DFT results

Calculations on Yb$_3$PbO [#221] with r²SCAN yield a magnetic moment of 0.0 μB/atom.

Calculations on Hf$_2$ZrSnN [#63] with r²SCAN yield a magnetic moment of 0.0 μB/atom.

With optB86b-vdW, we obtain for LuPdGa$_2$ [#63] a magnetic moment of 0.0 μB/atom.

With r²SCAN, we obtain for Er$_6$Cu$_{16}$Al$_7$ [#225] (remark: 4f moments left out) a magnetic moment of 0.0 μB/atom.

Calculations on Ga4As3N [P-43m] with r²SCAN yield a magnetic moment of 0.0 μB/atom.

Calculations on CaGeSe$_2$ [#6] with r2SCAN+rVV10 yield a magnetic moment of 0.0 μB/atom.

Calculations on InSnBi [#109] with GGA-PBEsol yield a magnetic moment of 0.0 μB/atom.

With r²SCAN, we obtain for BiTiO$_4$ [#2] a magnetic moment of 0.0 μB/atom.

With optB86b-vdW, we obtain for ScSb$_3$Te$_6$ [#166] a magnetic moment of 0.0 μB/atom.

With HSE06+D3, we obtain for Sc$_2$TeS$_2$ [#164] a magnetic moment of 0.0 μB/atom.

Calculations on GaVO$_4$ [#63] with HSE yield a magnetic moment of 0.0 μB/atom.

Calculations on reidite (ZrSiO$_4$) [#88] with r²SCAN yield a magnetic moment of 0.0 μB/atom.

With r²SCAN, we obtain for AgZnGaSe$_3$ [#20] a magnetic moment of 0.0 μB/atom.

Calculations on Na$_3$Fe(PO$_4$)$_2$ [#15] with r2SCAN+U yield a magnetic moment of 0.0 μB/atom. When it is measured, the saturation moment per atom is 0.375 μB (powder, in a saturating field, 1.4 K, pulsed-field magnetisation to 50 T).

With r²SCAN, we obtain for RaTeO$_4$ [#60] a magnetic moment of 0.0 μB/atom.

Calculations on Zr$_3$SiC [#63] with r²SCAN yield a magnetic moment of 0.0 μB/atom.

Calculations on In8Te [I4/mmm] with r²SCAN yield a magnetic moment of 0.0 μB/atom.

Calculations on Y$_4$GeS$_3$ [#166] with r²SCAN yield a magnetic moment of 0.0 μB/atom.

Calculations on V$_3$C$_2$ [#166] with r²SCAN yield a magnetic moment of 0.0 μB/atom.

With HSE06+D3, we obtain for SiSe$_2$ [#14] a magnetic moment of 0.0 μB/atom.

Calculations on Hf$_4$BN$_3$ [#123] with r²SCAN yield a magnetic moment of 0.0 μB/atom.

Calculations on ZrTiC [#74] with GGA-PBEsol yield a magnetic moment of 0.0 μB/atom.

Calculations on Li2TeO4 [P4122] with r2SCANh yield a magnetic moment of 0.0 μB/atom.

With r²SCAN, we obtain for Ca2NCl [R-3m] a magnetic moment of 0.0 μB/atom.